Experimentally, Ba3SrTa2O9 (P63/mmc) has a volume of 16.34 Å³/atom (diffraction).
Q: What does MN15 give for Ba3SrTa2O9 (P-3m1, no. 164)?
A: The volume per atom is 15.3 Å3/atom.

Task: estimate the SCAN result for TiNbCN (I-4m2, no. 119).
Answer: volume per atom 10.5 Å3/atom

Task: estimate the SevenNet-l3i5 (machine-learned potential) result for ordered CaSe0.25Te0.75 (Cmmm, no. 65) (+1.5% uniaxial strain parallel to [010]).
Answer: volume per atom 31.4 Å3/atom

Q: What does PBEsol+U give for CuNO3 (R-3c)?
A: The frequency of the lowest Γ-point optical mode (negative values denote imaginary frequencies) is 63.67 cm-1, the ⟨ε∞⟩ is 4.726 and the zero-frequency electronic refractive index (directional average) is 2.174.

Task: estimate the PBEsol+D3(BJ)-ATM result for chalcopyrite magnesium silicon arsenide (pressure: 2 GPa) (remark: doubtful).
Answer: ⟨ε∞⟩ 10.08 and zero-frequency electronic refractive index (directional average) 3.174

Q: What does PBEsol+D3(BJ) give for ordered Ba0.5Ca0.5S (R-3m, no. 166)?
A: The calculated lowest direct band-gap energy E_dir is 2.273 eV.

Q: What does r2SCAN give for SnMoO4 (I4_1md, no. 109) (remark: not the ground state)?
A: The formation energy per atom is -1.92 eV per atom.

Q: What does r2SCAN+D3(BJ) give for SrOBr (C2/m, no. 12) (pressure: 6 GPa)?
A: The volume per atom is 19.7 Å3/atom.

Q: What does AM05 give for Au2Sb (Fm-3m)?
A: The volume per atom is 22.8 Å3/atom.

Q: What does r2SCAN give for titanium arsenide (TiAs) (P6_3/mmc, no. 194) (+1.5% uniaxial strain parallel to [11-20])?
A: The volume per atom is 17.4 Å3/atom.

Q: What does LDA give for ordered BiSbSTe1.5Se0.5 (Cm, no. 8) (remark: doubtful: it includes the strain energy of another functional's geometry)?
A: The formation energy per atom is -0.22 eV per atom.

Task: estimate the HSE06 result for NaAlSe2S (Cm, no. 8).
Answer: calculated bandgap energy 1.12 eV

Q: What does PET-OMat-S (machine-learned potential) give for Pd3In2 (I4/mmm, no. 139)?
A: The volume per atom is 17.5 Å3/atom.

Task: estimate the HSE06 result for NaAlSn2O6 (R3).
Answer: maximum phonon frequency at Γ (simulation cell) 762.7 cm-1

Q: What does EAM (force field) give for PtAg3 (P4/mmm)?
A: The volume per atom is 16.1 Å3/atom.

Q: What does r2SCAN give for ZrTi2Mo (P4/mmm, no. 123)?
A: The cell length a is 3.228 angstrom, the length of lattice vector c is 6.940 angstrom, the crystallographic density Dx is 6.498 g/cm³ and the mean nearest-neighbor separation is 2.787 angstrom.

Q: What does HSE06 give for vanadium monoselenide (VSe) (P6_3/mmc, no. 194) (+1% uniaxial strain parallel to [0001]) (remark: not the ground state; without LO-TO splitting)?
A: The highest Γ-point phonon frequency is 259 cm-1.

Q: What does PBEsol give for ordered Cs0.5K0.5AgTe (P-3m1, no. 164)?
A: The c13 is 11.33 GPa, the c33 is 26.54 GPa, the c44 is 12.03 GPa, the νH is 0.257, the polycrystalline longitudinal elastic wave velocity vl is 2.988 km s⁻¹ and the speed of sound (shear waves, polycrystal) is 1.708 km s⁻¹.

Task: estimate the PET-MAD-S 1.6 (machine-learned potential) result for Ga6PAs2Sb3 (P3m1, no. 156).
Answer: shear modulus (VRH average) 35.28 GPa, Hill Young's modulus EH 87.78 GPa, c11 107.4 GPa, c12 33.09 GPa, c13 27.88 GPa and c33 122.2 GPa

Task: estimate the LDA result for Ag4Cu (I4/mmm).
Answer: calculated bandgap energy 0.00 eV

Task: estimate the EAM (force field) result for Ti2Ag (I4/mmm, no. 139) (-0.5% uniaxial strain parallel to [001]) (remark: without LO-TO splitting).
Answer: highest Γ-point phonon frequency 243 cm-1

Task: estimate the PBEsol+SOC result for MgZrAuZn (F-43m, no. 216) (at the lattice parameters of MgZrAuAg) (remark: without LO-TO splitting).
Answer: highest Γ-point phonon frequency 235 cm-1

Task: estimate the PBEsol result for Ca2CdSnN (P4/mmm, no. 123).
Answer: frequency of the lowest Γ-point optical mode (negative values denote imaginary frequencies) 57.92 cm-1

Task: estimate the WC result for CdZn2SeTeS (Cm, no. 8) (remark: doubtful: it includes the strain energy of another functional's geometry).
Answer: formation energy per atom -0.55 eV per atom

Q: What does SevenNet-0 (machine-learned potential) give for ordered Mg0.5Hg0.5O (R-3m, no. 166)?
A: The volume per atom is 13.9 Å3/atom.

Q: What does PET-OMAD-S (machine-learned potential) give for Ir7Ru (P-6m2, no. 187)?
A: The shear modulus (VRH average) is 183.7 GPa, the Hill Young's modulus EH is 470.9 GPa, the maximum phonon frequency at Γ (simulation cell) is 217.1 cm-1, the mixing enthalpy (reference states: Ru and Ir, both in space group P63/mmc) is -22.74 meV/atom, the νH is 0.282 and the polycrystalline longitudinal elastic wave velocity vl is 5.300 km s⁻¹.

Task: estimate the PBEsol result for Hf3VSi4 (Pmmm, no. 47).
Answer: calculated bandgap energy 0.00 eV

Q: What does LDA give for TiVMo2O6 (R3, no. 146) ((0001) in-plane biaxial strain of +3.6%) (remark: doubtful)?
A: The net magnetic moment μ is 0.09 μB per atom.

Q: What does HSE06 give for Ba2SrGa2AsP3 (Cm)?
A: The volume per atom is 26.8 Å3/atom.

Task: estimate the MACE-MPA-0 (machine-learned potential) result for BaSr3Bi2O (Immm, no. 71).
Answer: shear modulus (VRH average) 21.51 GPa, Hill Young's modulus EH 54.13 GPa, maximum phonon frequency at Γ (simulation cell) 227.2 cm-1, νH 0.258, polycrystalline longitudinal elastic wave velocity vl 3.369 km s⁻¹ and speed of sound (shear waves, polycrystal) 1.923 km s⁻¹

Q: What does PBEsol give for CaTlSbCl6 (P312, no. 149)?
A: The volume per atom is 31.7 Å3/atom.

Experiment gives ZnSnAs2 (I-42d) a formation enthalpy of -58.6 kJ/mol.
Task: estimate the AM05 result for zinc tin arsenide (ZnSnAs2) (R3m, no. 160) (remark: doubtful: it includes the strain energy of another functional's geometry).
Answer: formation energy per atom -0.13 eV per atom